First-principles data

Within PBE0@PBE, a sheet of NaGeI3 [P21/m] (1 layer) is found to have a calculated band gap of 4.4 eV. α-Al2O3(0001) surface (10.8 Å thick film) was studied in HSE06@PBE, where its calculated band gap equals 6.6 eV. In the lab, bulk Al2O3 (R-3c) shows a band gap of 9.0 eV.